First-principles data

FeAl6Ge2 (iron aluminum germanide) (space group #189); optPBE-vdW; volume: 16.4 Å³/atom
Au2CuSnTe4 (space group I-42m); r2SCAN; elastic constant C33: 70.50 GPa; elastic constant C44: 22.75 GPa; Poisson's ratio (Hill average): 0.373; longitudinal speed of sound in a polycrystal: 3.184 km/s; transverse speed of sound in a polycrystal: 1.432 km/s; elastic Debye temperature: 154.2 K
WHf3S4Se4 (space group Cm), Cm order with 33% unlike pairs; EV93; density of states within about 0.4 eV of the Fermi level: 0.218 states/eV per atom
Ge12Pb3Sn (space group #6); PET-OMat-S (machine-learned potential); formation energy: 0.13 eV/atom
Ta4RhAl intermetallic (space group #97); HSE06; volume: 17.0 Å³/atom
CHfMoN (space group #160); PBEsol; volume: 10.9 Å³/atom
Ni8Li intermetallic (space group #139); MACE-MPA-0 (machine-learned potential); elastic constant C44: 113.6 GPa; Poisson's ratio (Hill average): 0.300; longitudinal speed of sound in a polycrystal: 5.759 km/s; transverse speed of sound in a polycrystal: 3.077 km/s; elastic Debye temperature: 460.4 K
Ca5P8 (calcium phosphide) (space group #12); HSE06; calculated band gap: 1.91 eV
Np3Te4 (neptunium telluride) (space group #220); LDA; formation energy: -0.36 eV/atom
HfAu4 intermetallic (space group #87); PBEsol; bulk modulus: 177 GPa
TaPt6Pb (space group Cmmm), Cmmm order; PET-OMat-S (machine-learned potential); bulk modulus: 195 GPa
Pb4Cu4TeSSe4 (space group P-1), on the lattice of Ba4Cu4TeSSe4; HSE06; calculated band gap: 0.55 eV
RuIrNi4Al2C (space group P4/mmm), +3.6% uniaxial strain along [110]; r2SCAN; mean transverse strain: -1.323 %
MgHg2Se3 (magnesium mercury selenide) (space group #164); r2SCAN; density of states within about 0.2 eV of the Fermi level: 0.389 states/eV per atom
Mg2Cd3ZnS6 (magnesium cadmium zinc sulfide) (space group #10); r2SCAN; shortest distance from Cd to its first shell of neighbours: 2.595 Å; longest distance from Cd to its first shell of neighbours: 2.731 Å
Mo3MnSn2C2 (molybdenum manganese tin carbide) (space group #156); r2SCAN; density of states within about 0.2 eV of the Fermi level: 0.594 states/eV per atom; spin polarisation near the Fermi level: 19.73 %; largest spin moment on one atom: 3.352 μB
AlMoIrRh intermetallic (space group #47); PBEsol; volume: 14.2 Å³/atom
Ti3GaC (titanium gallium carbide) (space group #221), (001)-plane biaxial strain: -1.5%; PBEsol+SOC; density of states within about 0.2 eV of the Fermi level: 0.621 states/eV per atom
Ca2MgNi4Al3 intermetallic (space group #115), ε_[001] = +0.8%, uniaxial; r2SCAN (remark: doubtful); density of states within about 0.2 eV of the Fermi level: 0.566 states/eV per atom
orthorhombic caesium lead bromide, (010)-plane biaxial strain: -1.5%; WC; hole mass (harmonic mean over directions): 1.457 m_e; vs observed: unstrained CsPbBr3 (Pnma): hole mass 0.26 m_e (angle-resolved photoelectron spectroscopy)
Mg3Nb6O11 (magnesium niobium oxide) (space group #164), (10-10)-plane biaxial strain: +1.5%; LC-ωPBE; calculated band gap: 6.33 eV
SbCl5 (antimony(V) chloride) (space group #14), 2 GPa; r²SCAN+D3(BJ); hole mass (harmonic mean over directions): 2.038 m_e
Sr3Ga2As4 (strontium gallium arsenide) (space group #15); PBEsol; hole mass (harmonic mean over directions): 0.200 m_e
Ti2I5Br (space group Cm); r2SCAN (remark: doubtful: it includes the strain energy of another functional's geometry); formation energy: -1.21 eV/atom